First-principles data

rev-vdW-DF2 predicts that a sheet of trigonal HfZr₃Se₈ (P3̄m1, no. 164) (1L) has an ionization energy of 5.74 eV.
PBEsol predicts that tetragonal CoAu (P4/mmm, no. 123) (remark: doubtful: the cell and its end members may not have kept one structure) has an energy of mixing from Au and Co in the Fm-3m structure of 252.4 meV/atom.
PBEsol gives the (101̄1) surface of trigonal PtNi₂ (P3̄m1, no. 164) (8.5 Å thick film) a density of states within about 0.2 eV of the Fermi level of 1.618 states/eV per atom, a spin polarisation near the Fermi level of -65.94 % and a largest spin moment on one atom of 0.804 μB.
PBEsol gives the (010) surface of orthorhombic Li₂TiO₃ (Immm, no. 71) (5.9 Å thick film) an ionization energy of 4.93 eV.
r2SCAN predicts that the (001) surface of c-Si (6.8-Å-thick slab passivated with hydrogen) has a distance between the film's outermost nuclei other than H of 5.384 Å and a shortest distance between two atoms other than H of 2.340 Å.
HSEsol gives a Cd atom occupying an Ag lattice site (Cd_Ag) in rhombohedral ReAg₂Cl₆ (R3̄, no. 148) (dopant: Cd, 25%) (remark: doubtful) a calculated widest gap near the Fermi level of 1.476 eV.
In the lab, SnO2 (P42/mnm) shows a volume of 11.97 Å³/atom (diffraction). rigid-ion Morse (force field) predicts that rutile SnO₂ has a volume of 12.0 Å³/atom.
LDA gives Zn substituting for Al in CuAu-ordered AlGaN2 (P-4m2) (1 in 8) (remark: doubtful) a net spin moment of the cell of 0.339 μB and a largest spin moment on one atom of 0.054 μB.
PBEsol0 predicts that a C atom occupying a N lattice site (C_N) (next to 3 Si) in hexagonal Sn₃Si₃N₈ (P6̄, no. 174) (substituted fraction x = 1/16) has a calculated widest gap near the Fermi level of 2.922 eV, a calculated gap between filled and empty levels of 2.922 eV, a net spin moment of the cell of 1 μB and a largest spin moment on one atom of 0.395 μB.
r2SCAN gives triclinic Bi₆Sb₂AsPO₈Cl₂ (P1, no. 1) (remark: doubtful: it includes the strain energy of another functional's geometry) a formation energy of -1.05 eV/atom.
PBEsol predicts that the (110) surface of zinc-blende SiGe (F-43m) (9.8 Å film, hydrogen-capped) has an ionization energy of 4.49 eV.
rVV10 predicts that an In atom occupying a Bi lattice site (In_Bi) (site 7 of 8) in monoclinic Bi₄S₃Se₃ (Pm, no. 6) (substituted fraction x = 1/16) has a substitution energy of 0.16 eV.
PBE+D3(BJ) gives the (010) surface of monoclinic MgIn₂Sb (Cm, no. 8) (6.2 Å thick film) a work function of 4.02 eV.
PBEsol predicts that tetragonal AgAu₁₁In₂Sn₂ (I4/mmm, no. 139) (remark: doubtful) has a density of states within about 0.4 eV of the Fermi level of 0.317 states/eV per atom.
PBEsol predicts that the (111) surface of cubic FeIr₃ (Pm3̄m, no. 221) (4.3 Å thick film) (remark: doubtful) has a surface energy of 2.77 J/m2.
When Sn (Fd-3m) is measured, the C11 is 69.1 GPa (α (diamond cubic)), the C12 is 29.3 GPa (gray tin, 300 K) and the C44 is 36.2 GPa (gray tin). When Sn (I41/amd) is measured, the shear modulus is 18.4 GPa (cast). When Sn (beta (white tin), I41/amd) is measured, the Poisson's ratio is 0.33. When Sn (β, I41/amd) is measured, the Young's modulus is 49.9 GPa (293 K). GFN1-xTB (tight binding) gives α-Sn (Fd3̄m, no. 227) a shear modulus (Hill average) of 16.85 GPa, a Young's modulus (Hill average) of 46.13 GPa, an elastic constant C11 of 74.50 GPa, an elastic constant C12 of 50.95 GPa, an elastic constant C44 of 21.41 GPa and a Poisson's ratio (Hill average) of 0.369.